Formula; Space group; Case; Method; Remark; Result; lab value
ZrSSe; Cm; on the lattice of MoSSe; r2SCAN+D3(BJ); -; DOS near EF (about ±0.2 eV) 0.317 states/eV per atom; -
Y-Pt-Ga compound Y2Pt2Ga3; No. 12; -; SevenNet-l3i5 (machine-learned potential); without LO-TO splitting; highest-frequency Γ mode without LO–TO splitting 185 cm⁻¹; -
GeBi2Sb2Te7; P-3m1; -; GW (G₀W₀@r2SCAN); -; calculated band gap Eg 0.69 eV; -
Mo3CAs; No. 63; -; MS1; -; DOS near EF (about ±0.2 eV) 0.713 states/eV per atom; -
potassium lutetium manganese oxide K3LuMn2O7; No. 194; -; r²SCAN; -; largest single-site spin moment (m_max) 2.800 μ_B; -
MnNiAl2; P4/mmm; -; MS0; -; net magnetization 0.58 μB/atom; Ni0.5Mn0.5Al (alloy, Pm-3m): saturation moment per atom 0.385 μB (4 K, vibrating sample magnetometry)
HgPbS2; P-4m2; -; r²SCAN; doubtful; reciprocal of the direction-averaged inverse hole effective mass 1.010 mₑ; -
Cd3HgS3Se; No. 123; -; PBEsol; -; "R at 589 nm 32.84 %; real refractive index (589 nm) 3.636; real refractive index (193 nm) 1.264; imaginary refractive index (193 nm) 1.854"; -
molybdenum rhenium telluride MoReTe4; No. 187; under 6 GPa; r2SCAN+rVV10; -; V/N 23.1 Å³ per atom; -
Sr-Mg-Au-Al compound SrMg2Au2Al2; No. 166; -; TPSS; -; DOS near EF (about ±0.2 eV) 0.536 states/eV per atom; -
ordered Sn0.75Ge0.25Te; No. 160; -; PBEsol; -; "lattice parameter a 8.783 Å; c lattice constant 10.89 Å; mass per unit volume 6.429 g/cm3; mean nearest-neighbour distance 2.958 Å"; -
Mg-Ir-Pt-Al compound Mg4IrPtAl2; No. 187; under 4 GPa; r²SCAN; -; calculated band gap Eg 0.00 eV; -